Simulation summary

barium beryllium phosphide (Ba$_2$BeP$_2$) in Ibam, #72 by r2SCAN+rVV10 => magnetic moment per atom 0.00 μB/atom
sulfur hexachloride (SCl$_6$) in R3m, #160 by rev-vdW-DF2 => cell volume per atom 34.0 Å^3/atom
vanadium ferrite (Fe$_2$VO$_4$) in C2/m, #12 by r2SCAN+U => cell volume per atom 10.8 Å^3/atom
gallium selenide (GaSe) in C2/m, #12 by HSE06+D3 => calculated lowest direct bandgap 2.47 eV, D$_{calc}$ 4.73 g cm⁻³ [expt.: GaSe (2H epsilon layered hexagonal, P-6m2): smallest direct gap 2.02 eV (300 K, optical absorption); GaSe (hexagonal, P63/mmc): density 5.03 g/cm³]
calcium ruthenium gallium silicide (Ca$_3$Ru$_2$Ga$_2$Si$_4$) in Immm, #71 by r2SCAN meta-GGA => D$_{calc}$ 4.51 g cm⁻³, ΔE vs. competing phases 16 meV/atom, cohesive energy E$_c$ 4.56 eV atom⁻¹, DOS at the Fermi level 0.38 per eV per atom
thallium gold sulfide (TlAuS$_2$) in P2$_1$/c, #14 by r2SCAN+rVV10 => D$_{calc}$ 7.95 g cm⁻³, cohesive energy E$_c$ 3.30 eV atom⁻¹
Mg-Pt-Al compound MgPtAl in F$\bar{4}$3m, #216 by r2SCAN meta-GGA => calculated VBM–CBM gap 0.00 eV
sodium gold selenide (NaAuSe) in Cmcm, #63 by r2SCAN meta-GGA => K$_0$ 20 GPa